Computed values

KAlSi (space group P63/mmc) / r²SCAN / volume 28 Å³ per atom
KHf6N8 (space group P2/m) / r²SCAN / volume 14 Å³ per atom
magnesium titanium gallium boride (MgTiGa2B3) (space group R-3m, No. 166) / r²SCAN / volume 12 Å³ per atom
Pd5Cu2Ga (space group P4/mmm) / r²SCAN / volume 14 Å³ per atom
NbAu2 (space group I4/mmm) / r²SCAN / volume 17 Å³ per atom [lab value: NbAu2 (P6/mmm): volume = 16.89 Å³/atom (diffraction)]
Ba18 Bi11 O48 P1 (space group P1, No. 1) / r²SCAN / volume 18 Å³ per atom
Mg6Cu16Si7-type Ta6Ni16Ge7 / r²SCAN / volume 13 Å³ per atom
hafnium osmium oxide (Hf15OsO32) (space group P1, No. 1) / r²SCAN / volume 11 Å³ per atom